Computed values

crystal; space group; case; functional; volume [Å³ per atom]; expt.
In4GaYN6; Cm; -; GFN1-xTB (tight binding); 13.5; -
TaNO; C2/m; +0.75% uniaxial strain along [010]; PET-OMAD-S+D3(BJ) (machine-learned potential); 13.3; unstrained TaNO (C2/m): volume = 13.51 Å³/atom (diffraction)
GeN2OSi; P2_1, no. 4; biaxial ε_∥ = +1.5%, (010) plane; GGA-PBEsol; 13.2; -
Sr6GaN5; P63/mcm; -; MACE-MPA-0 (machine-learned potential); 21.3; volume = 20.85 Å³/atom (173 K, diffraction)
Ba2O6TiZr; P4/mmm, no. 123; biaxial ε_∥ = -1%, (110) plane; GGA-PBE; 14.0; -
Ag2F12HfMo; Cmmm, no. 65; 3 GPa; rev-vdW-DF2; 14.0; -
N5Ti8; P-4m2, no. 115; biaxial ε_∥ = -0.75%, (100) plane; r²SCAN; 11.5; -
Cu2Sc; I4_1/amd, no. 141; -; PET-OMat-S (machine-learned potential); 15.2; -
CaO6SrTa2; Imm2, no. 44; -; r²SCAN; 12.8; -
NbSSe; P-3m1, no. 164; -; PBE+D3(BJ); 19.9; -
HfMoN4Nb2; P2/m, no. 10; biaxial ε_∥ = +2%, (001) plane; MACE-MPA-0 (machine-learned potential); 11.3; -
AgCrS2; R3m, no. 160; ε_[1-100] = -1.5%, uniaxial; SevenNet-0 (machine-learned potential); 18.4; unstrained AgCrS2 (R3m): volume = 18.11 Å³/atom (diffraction)